Computed values

We ran GGA-PBEsol on paraelectric lithium tantalate and found that its minimum optical phonon frequency ω_min at the Γ point (imaginary modes negative) is -159.5 cm^-1. We ran PET-MAD-S 1.6 (machine-learned potential) on beta-tin nitride (space group P63/m) (+2% equibiaxial strain in (0001)) and found that its ΔE vs. the undeformed cell is 9.103 meV/atom and its direction-averaged in-plane stress σ_ip (positive for tension) is 4.333 GPa. We ran MACE-MPA-0 (machine-learned potential) on MoSi2-type TaNi2 ((100) in-plane biaxial strain of +2.25%, no out-of-plane cell relaxation) and found that its ΔE vs. the undeformed cell is 18.18 meV/atom and its direction-averaged in-plane stress σ_ip (positive for tension) is 9.198 GPa. We ran HSE06@PBE on Hf2GeSiO8 (space group Cmm2) (+3.6% [001]/[100] shear strain) and found that its calculated E_g is 4.68 eV. When Ge7Si3 (space group R3m) is calculated with GGA-PBE, the calculated smallest valence-to-conduction band gap at the same k-point is 0.439 eV. We ran PET-OMat-S (machine-learned potential) on In2AlP2Sb (space group Imm2) and found that its Θ_D (elastic) is 277.5 K. When 4H-tin diselenide is calculated with HSE06@PBE, the calculated smallest valence-to-conduction band gap at the same k-point is 1.104 eV. When SnSe2 (CdI2 type (C6), P-3m1) is measured, the smallest direct gap is 1.62 eV (direct transition, optical absorption). When VN (vanadium nitride) (space group Fm-3m) is calculated with GGA-PBEsol (remark: doubtful), the elastic constant C11 is 698.0 GPa. In experiments on VN (Fm-3m), the C11 is 533 GPa (film, line-focus acoustic microscopy). When Ge2CO6 (space group C222) (lattice parameters set to Si2CO6 values) is calculated with PW91 (remark: doubtful), the orientationally averaged effective hole mass (harmonic average) is 2.860 m0. We ran PET-OMat-S (machine-learned potential) on Nb2CN (space group P4/mmm) (+1.5% [001]/[110] shear strain) and found that its ΔE vs. the undeformed cell is 0.751 meV/atom and its stress in shear is 1.442 GPa. When MgZn5Te6 (space group Pmm2) is calculated with GGA-PBEsol (remark: without LO-TO splitting), the maximum zone-center phonon frequency (no LO-TO splitting) is 269 cm^-1. When TiSi2O6 (space group C2) is calculated with rVV10 (remark: doubtful), the orientationally averaged effective hole mass (harmonic average) is 3.079 m0. When In2GaAlN4 (space group Pm) (uniaxial [010] strain of +2%, laterally clamped) is calculated with r²SCAN, the mean nearest-neighbour distance is 1.975 Å, the shortest Al–X distance (X in the first shell) is 1.868 Å and the distance from Al to its farthest first-shell neighbor is 2.007 Å. We ran PBE+U on Ag2TlVF7 (space group Imma) and found that its lattice parameter a is 7.633 Å, its unit cell dimension b is 11.82 Å and its lattice parameter c is 8.347 Å. We ran GGA-PBEsol on Cu6AlSn (space group Pmm2) and found that its density of states within about 0.2 eV of the Fermi energy is 0.278 states/eV per atom. When TmNiSb (space group F-43m) is calculated with r²SCAN, the density of states within about 0.2 eV of the Fermi energy is 2.917 states/eV per atom, the average v_F is 0.478 10⁵ m/s, the spin polarization near E_F is -93.40 % and the maximum spin magnetic moment on a single atom is 1.653 μ_B. When WMoS2Te2 (space group P3m1) (-3% biaxial strain in the (0001) plane) is calculated with PBE+D3(BJ), the lattice parameter a is 3.214 Å, the lattice parameter c is 26.12 Å, the density is 8.516 g/cm3, the mean nearest-neighbour distance is 2.526 Å, the shortest S–X distance (X in the first shell) is 2.393 Å and the distance from S to its farthest first-shell neighbor is 2.420 Å. When In2GaP2As (space group P-3m1) is calculated with LDA, the formation enthalpy is -0.04 eV per atom. When MgCdS2 (space group P3m1) is calculated with GGA-PBE, the minimum optical phonon frequency ω_min at the Γ point (imaginary modes negative) is 64.04 cm^-1, the ε_∞ (isotropic average) is 4.912 and the static refractive index n(0) averaged over directions is 2.216. When ScIn4GaN6 (space group C2/m) is calculated with GGA-PBEsol, the compression modulus is 185 GPa. When NbMo3 (space group C2/m) (chemically ordered, R-3m) is calculated with GGA-PBEsol, the density of states within about 0.4 eV of the Fermi energy is 0.528 states/eV per atom and the ΔE relative to the P2/m configuration is -0.827 meV/atom. We ran PW91 on PtNiAgCu5 (space group Pmm2) (remark: doubtful: it includes the strain energy of another functional's geometry) and found that its formation enthalpy is 0.02 eV per atom. We ran GGA-PBEsol on BaSrZr2O6 (space group Imm2) (external pressure of 8 GPa) and found that its cell volume per atom is 13.5 A^3/atom. We ran EAM (force field) on NiAg (space group R-3m) and found that its cell volume per atom is 14.6 A^3/atom. We ran SevenNet-l3i5+D3(BJ) (machine-learned potential) on In2O3 (indium oxide) (space group R-3) and found that its formation enthalpy is -1.57 eV per atom. Measurements on In2O3 (Ia-3) find a formation enthalpy of -925.8 kJ/mol (298 K, Kubaschewski thermochemical tables). We ran optB88-vdW on Ti4InAlO2 (space group P-6m2) (+0.8% equibiaxial strain in (10-10)) and found that its density of states within about 0.2 eV of the Fermi energy is 0.685 states/eV per atom. We ran GGA-PBEsol on c-sodium thiophosphate (+3% uniaxial deformation along [111]) and found that its ΔE vs. the undeformed cell is 0.258 meV/atom and its uniaxial stress σ (positive in tension) is 0.241 GPa. When Co3Cu3Sn2 (space group R-3m) is calculated with GGA-PBE, the formation enthalpy is 0.13 eV per atom. When zinc-blende GaP (space group F-43m) is calculated with r²SCAN, the cell volume per atom is 20.3 A^3/atom. Measurements on it find a volume of 20.24 Å³/atom (diffraction). We ran PW91 on CuS (space group P42/mmc) and found that its calculated E_g is 0.00 eV. We ran rSCAN on SrAl2HfO6 (space group P4/mmm) and found that its calculated E_g is 2.58 eV. We ran r²SCAN+rVV10 on Lu2ScAlO6 (space group I4/m) and found that its calculated smallest valence-to-conduction band gap at the same k-point is 4.128 eV.